DFT results

Calculations on Al2RuTh (space group Cmcm) with GGA-PBE yield a cell volume per atom of 19.7 A^3/atom.
Calculations on Hg2Pd2SSe3 (space group P1) with optB86b-vdW yield a theoretical density of 8.03 g/cm3 and a formation energy ΔEcp relative to the most competing phases of 46 meV/atom.
Experiment gives OV (Fm-3m) a volume of 8.57 Å³/atom (diffraction). Calculations on OV (space group Amm2) with r²SCAN+U+rVV10 yield a cell volume per atom of 9.9 A^3/atom.
Calculations on CsTlTa2O6 (space group P4mm) with GGA-PBEsol yield a computed direct band gap of 3.09 eV.
Calculations on AcNO2Si (space group C2) with r²SCAN yield an E_form of -2.73 eV atom⁻¹.
Calculations on HO9Sr2V3 (space group P21/m) with r²SCAN+U yield an E_form of -2.72 eV atom⁻¹.
Calculations on CaN4Si2Sr (space group Pc) with r²SCAN yield an E_form of -1.37 eV atom⁻¹.
With HSE, we obtain for Ac2O2S3Sn (space group Pnma) a computed direct band gap of 2.96 eV.